Computed values

GaSn2 (Fm-3m) by r²SCAN -> atomic volume 26.6 Å3/atom
TlI-type tin monosulfide by rev-vdW-DF2 -> atomic volume 24.1 Å3/atom [experimental value: SnS (Pnma): volume 24.31 Å³/atom (diffraction)]
rutile copper(II) fluoride (P42/mnm) by PET-OMat-S (machine-learned potential) -> atomic volume 11.6 Å3/atom [experimental value: CuF2 (P21/c): volume 11.45 Å³/atom (diffraction)]
ordered Cd0.5Zn0.5SnO3 (R3), under biaxial strain of -1% in the (0001) plane by SevenNet-0 (machine-learned potential) -> atomic volume 12.6 Å3/atom
PbSn4Se5 (I4/mmm) by PBEsol -> atomic volume 26.7 Å3/atom
HfGeSi2O8 (I-4m2) by PBE -> atomic volume 10.4 Å3/atom
ordered Ba0.5Sr0.5ZrO3 (Pmm2) by rigid-ion Morse (force field) (remark: doubtful) -> atomic volume 14.6 Å3/atom
Sr2HfPbO6 (Amm2) by LDA -> atomic volume 14.1 Å3/atom